Calculated properties

crystal	symmetry	system	functional	result	measured
TaCrPt<sub>6</sub>	P-6m2	-	PBEsol	cell volume per atom 15.0 Å^3/atom	-
IrAuS4	P2/m	+2.25% biaxial strain in the (001) plane, other dimensions held	HSE06	computed direct gap E<sub>g</sub>,dir 1.639 eV; hole effective mass m<sub>h</sub>* harmonically averaged over directions 0.730 mₑ; elastic strain energy 12.60 meV per atom; average in-plane normal stress (+ tensile, − compressive) 4.531 GPa	-
C<sub>7</sub>H<sub>4</sub>Cl<sub>2</sub>O	P2<sub>1</sub>	+3% isotropic strain within the (001) plane	HSE06+D3	unit-cell edge length a 4.017 Å; unit-cell parameter b 15.34 Å; cell length c 6.020 Å; ρ 1.567 g/cm^3; average nearest-neighbor distance 1.250 Å; minimum distance from H to its nearest neighbors 1.082 Å	C7H4Cl2O (P21): a = 3.809, b = 14.889, c = 6.201 Å (single crystal, 120 K, single-crystal X-ray diffraction, on the paper's own axes)
MnPtS<sub>4</sub>	C2/m	-	HSE06	magnetic moment per atom 0.50 μ_B/atom	-
GeBiTe<sub>3</sub>	R-3	-	r2SCAN+D3(BJ)	hole effective mass m<sub>h</sub>* harmonically averaged over directions 0.503 mₑ	-
YAlGeO<sub>5</sub>	Pbam	+4.5% biaxial strain in (010), no Poisson relaxation	r2SCAN	average nearest-neighbor distance 1.929 Å; minimum distance from Y to its nearest neighbors 2.275 Å; maximum distance from Y to its first-shell neighbors 2.675 Å	-
BaCdBiF	P4/nmm	-	vdW-DF-C09	cell volume per atom 25.7 Å^3/atom	-
Rh<sub>5</sub>AgP	P4/mmm	-	revTPSS	near-Fermi-level density of states (DOS, window half-width ≈ 0.2 eV) 1.016 states/eV per atom	-
Rb<sub>2</sub>CdGeSe<sub>4</sub>	I-4	applied [100]–[001] shear of +1.5%	r2SCAN	computed direct gap E<sub>g</sub>,dir 1.971 eV	-
In<sub>4</sub>SiS<sub>4</sub>	Cc	+1% strain applied along the [010] axis	GW (G0W0 from PBEsol)	computed band gap 0.88 eV	-
ordered Si<sub>0.5</sub>Ge<sub>0.5</sub>	P-6m2	-	LDA	computed band gap 0.35 eV	Si0.5Ge0.5 (alloy, amorphous): optical gap = 1.45 eV (film, hydrogenated a-Si,Ge:H, about 50 at.% Ge, glow discharge, Tauc plot)
Hf3VCo2Ge3	Amm2	-	SevenNet-0 (machine-learned potential)	compression modulus 164 GPa	-